* TaNbN2 (P-6m2), (11-20) surface, 7.4 Å film: DFT (PBEsol) electron work function 4.10 eV
* PdSe2 (Pa-3), (001) surface, 9.3 Å film: DFT-LDA electron work function 5.20 eV [measured: PdSe2 (puckered pentagonal layered, Pbca): work function = 4.88 eV (film, 20 layers, Kelvin probe force microscopy)]
* Ru, (001) thin film, approximately 9 Å thick: r2SCAN meta-GGA electron work function 4.84 eV
* L12 MnPt3 (Pm-3m), (111) surface, 20.1 Å film: DFT (PBEsol) electron work function 5.33 eV
* W3Mo4 (C2/m), (001) face, 10.5 Å thick film: DFT (PBE) electron work function 3.81 eV
* B2 NiAl, (110) face, 6.1 Å thick film: revPBE electron work function 4.63 eV [measured: work function = 4.81 eV (CsCl structure (B2), (110) face, photoemission low-energy cutoff)]
* HfZrN2 (P-6m2), (11-20) surface, 7.9 Å film: revPBE electron work function 3.14 eV
* VRuSi (F-43m), (110) face, 10.0 Å thick film: DFT (PBEsol) electron work function 4.23 eV
* V2F3Br3, two-dimensional crystal: r2SCAN meta-GGA (remark: doubtful) electron work function 6.15 eV
* ω-Zr, (0001) face, 14.5 Å thick film: rVV10 electron work function 3.78 eV [measured: Zr (P63/mmc): work function = 4.21 eV (polycrystal, thermionic)]
* NiIn2 (I4/mcm), (101) surface, 8.4 Å film: r2SCAN meta-GGA electron work function 4.32 eV
* WMoSi4, (100) thin film, ~9 Å thick ({110} of the parent tetragonal lattice), outermost Mo replaced by Ta: DFT (PBEsol) electron work function 4.20 eV
* Co (Fm-3m), (110) face, 12.2 Å thick film: DFT (PBEsol) (remark: doubtful) electron work function 4.67 eV [measured: Co (fcc, Fm-3m): work function = 5 eV]
* CaSb2, (010) thin film, approx. thickness 9 Å, Cd instead of the outermost Ca: HSE06+D3(BJ) (remark: doubtful: this k-mesh is coarse for a metal) electron work function 4.37 eV
* Mo (Im-3m), (110) surface, 15.4 Å film: DFT (PBE) electron work function 4.23 eV [measured: work function = 4.95 eV ((110) face)]
* Hf5ZrN6 (P-62m), (10-10) face, 14.2 Å thick film: r2SCAN meta-GGA electron work function 4.15 eV
* Ni3Al4 (C2/m), (001) face, 9.1 Å thick film: DFT (PBEsol) electron work function 4.52 eV
* TaW, (010) thin film, approximately 12 Å thick, {110} in cubic notation, with molybdenum replacing the outermost tantalum: DFT (PBE) electron work function 4.54 eV
* PdIr (R-3m), (10-11) face, 7.1 Å thick film: RPBE electron work function 4.71 eV
* bcc Ta, (001) face, 21.3 Å thick film: DFT (PBEsol) electron work function 3.91 eV [measured: work function = 4.15 eV (single crystal, (001) face)]
* In, (0001) thin film, approx. thickness 14 Å, Bi instead of the outermost In: DFT (PBEsol) electron work function 4.00 eV
* IrSi (P213), (001) face, 9.5 Å thick film: r2SCAN meta-GGA electron work function 4.70 eV [measured: IrSi (Pnma): work function = 5.08 eV (photoemission in UHV)]
* MoW3Te8, sheet: rSCAN electron work function 4.61 eV
* SrFe2As2 (I4/mmm), (100) face, 7.9 Å thick film: DFT (PBE) electron work function 3.83 eV
* NbSSe (R3m), two-dimensional crystal, 3L: DFT-LDA (remark: doubtful) electron work function 5.90 eV
* K, (111) thin film, approximately 12 Å thick: r2SCAN+D3(BJ) electron work function 2.14 eV
* LaAgCu (P-6m2), (11-20) face, 9.2 Å thick film: DFT (PBE) electron work function 3.46 eV
* EuCo2Si2 (I4/mmm), (101) face, 3.6 Å thick film: DFT (PBE) electron work function 4.70 eV
* GeGaSbTe4 (R3m), two-dimensional crystal, 1-layer: rev-vdW-DF2 electron work function 5.20 eV
* nickeline (NiAs) (P63/mmc), (11-20) face, 5.5 Å thick film: vdW-DF-cx electron work function 4.96 eV
* Ti3Cu2Al (Pmmn), (010) face, 16.7 Å thick film: r2SCAN meta-GGA electron work function 3.67 eV
* AuCuSn2 (P-3m1), (10-10) face, 14.7 Å thick film: DFT (PBE) electron work function 4.24 eV